Computed values

- MoSTe, sheet, +2% uniaxial strain along a shortest lattice vector, other dimensions held: LDA (VWN) direction-averaged hole mass mh (harmonic mean) 3.335 m0
- In3PSb2 (space group Imm2): DFT (LDA) lowest zone-center optical phonon frequency (negative if imaginary) 41.27 cm⁻¹
- B2NP (space group P3m1), +0.5% uniaxial strain parallel to [1-100]: DFT-PBEsol (remark: without LO-TO splitting) highest Γ-point phonon frequency 975 cm⁻¹
- TiTaNbCo9 (space group P4mm), (001)-plane biaxial strain: +1.6%: DFT-PBE D(E) averaged from about 0.4 eV below to about 0.4 eV above EF 1.139 states/eV per atom
- L12 AuCu3: DFT-PBEsol volume per atom 12.8 Å³/atom; vs measured: volume = 13.08 Å³/atom (diffraction)
- 3C-silicon carbide: GFN1-xTB (tight binding) calculated lowest direct band-gap energy E_dir 3.830 eV; vs measured: smallest direct gap = 6.0 eV (cubic, 300 K)
- ordered BaHf0.5Zr0.5O3 (space group Fm-3m), ε = +3% along [110], all other strain components zero: PET-OMAD-S+D3(BJ) (machine-learned potential) E_strained − E_unstrained 11.18 meV atom⁻¹, uniaxial stress (tension positive) 8.148 GPa
- ordered Ba0.5Ca0.5CuSe2 (space group P4/mmm): MACE-MPA-0 (machine-learned potential) lowest zone-center optical phonon frequency (negative if imaginary) 28.74 cm⁻¹